Calculated properties

* (0001) C40 tantalum digermanide surface, 11.2 Å film: AM05 work function 4.2 eV
* ZnSiCS [R3m], sheet, 3 layers: LDA (remark: doubtful) work function 4.4 eV
* (101) indium monotelluride surface [I4/mcm], 10.7 Å film: HSE03 work function 4.2 eV
* PtPdSTe [R3m], 2D slab, 4 layers: LDA (remark: doubtful) work function 5.8 eV
* (001) PdNbSi surface [Pnma], 3.7 Å film: PBEsol work function 4.3 eV
* (001) rock-salt tantalum carbide surface [Fm-3m], 6.7 Å film: PBEsol work function 3.6 eV; vs experiment: work function = 4.3 eV ((001) face, experiment quoted from Aizawa)
* HfTi2V2N5 [Immm], (001) surface, 15.0 Å film: PBEsol work function 3.0 eV
* (100) AlFeMo surface [I4mm], 4.2 Å film: RPBE (remark: doubtful) work function 3.9 eV